DFT results

When MoCrSb4 (space group P2) (on the lattice of MoCrBi4) is calculated with PBEsol, the net magnetic moment is 0.0 μB per atom.
We ran PBE on Ba2CaOsO6 (space group Fm-3m) (at 12 GPa) and found that its net magnetic moment is 0.2 μB per atom.
When tetragonal MnNi (space group P4/mmm, tetragonal) (uniaxial strain ε = +1.5% along [001]) is calculated with PBE, the net magnetic moment is 0.0 μB per atom.
When trigonal NiRhRu (space group P3m1, trigonal) is calculated with PBE (remark: doubtful), the net magnetic moment is 0.1 μB per atom.
When trigonal MnSiSb₂ (space group P3m1, trigonal) ((0001) biaxial strain, ε_∥ = +3%, ε_⊥ = 0) is calculated with PBE, the net magnetic moment is 0.9 μB per atom.
We ran LDA (VWN) on tetragonal Bi₂MnCa (space group P4/nmm, tetragonal) and found that its net magnetic moment is 0.0 μB per atom.
In the lab, unstrained MnFeAl2 (alloy, Pm-3m) shows a saturation moment per atom of 0.44 μB (2 K, SQUID). We ran optB86b-vdW on MnFeAl2 (space group P4/mmm) (-0.5% uniaxial strain along [100]) and found that its net magnetic moment is 0.6 μB per atom.
We ran r2SCAN on monoclinic VTi₂HfO₈ (space group Pm, monoclinic) (uniaxial strain ε = +1.6% along [100]) and found that its net magnetic moment is 0.1 μB per atom.
We ran PBE on tetragonal Al₂AgCo (space group P4/mmm, tetragonal) (in the CoCuAl₂ lattice) and found that its net magnetic moment is 0.1 μB per atom.
We ran PBEsol on tetragonal NbRuPb₂O₆ (space group P4/mbm, tetragonal) and found that its net magnetic moment is 0.1 μB per atom.
When monoclinic MnCdSe₂ (space group Cm, monoclinic) (uniaxial strain ε = +1.5% along [001]) is calculated with LDA, the net magnetic moment is 0.0 μB per atom.
When monoclinic Fe₇Mn₆Mo₄C₅ (space group Cm, monoclinic) is calculated with PBE, the net magnetic moment is 0.0 μB per atom.
When orthorhombic Ni₄Co₂FeMn (space group Pmm2, orthorhombic) (uniaxial strain ε = -2% along [100]) is calculated with PBE, the net magnetic moment is 1.4 μB per atom.
We ran AM05+U on TiV2NbO8 (space group Pmmm) (at 5 GPa) and found that its net magnetic moment is 0.2 μB per atom.
When cubic LaCeMg₂ (space group Fm-3m, cubic) ((001)-plane biaxial strain: +0.5%) is calculated with PBEsol, the net magnetic moment is 0.2 μB per atom.
We ran r2SCAN on MnP-type FeAs (space group Pnma, orthorhombic) (at p = 5 GPa) and found that its net magnetic moment is 0.0 μB per atom.
When murdochite-type MnNi₆O₈ (space group Fm-3m, cubic) (uniaxial strain ε = -0.5% along [110]) is calculated with PBE (remark: not the ground state), the net magnetic moment is 0.9 μB per atom.
We ran PBEsol on cubic PtVSi (space group F-43m, cubic) (in the VRuSi lattice) and found that its net magnetic moment is 0.3 μB per atom.
When tetragonal SnMn₆Ge (space group P4/mmm, tetragonal) (uniaxial strain ε = +1% along [100]) is calculated with PBE (remark: not the ground state), the net magnetic moment is 1.6 μB per atom.
When Pd2Ni3 (space group C2/m) (spins alternating (010) planes) is calculated with PBE, the net magnetic moment is 0.0 μB per atom.
When TiRuO4 (space group P21/c) (+2% biaxial strain in the (010) plane) is calculated with PBE, the net magnetic moment is 0.1 μB per atom.
When rhombohedral MnAuC₂O₆ (space group R-3, rhombohedral) (at p = 20 GPa) is calculated with LDA, the net magnetic moment is 0.2 μB per atom.
When rhombohedral GaCr₃Cu₂O₈ (space group R-3m, rhombohedral) is calculated with r2SCAN, the net magnetic moment is 0.5 μB per atom.
We ran PBE+D3(BJ) on monoclinic PtVS₂Se₂ (space group C2/m, monoclinic) (uniaxial strain ε = +2% along [001]) and found that its net magnetic moment is 0.2 μB per atom.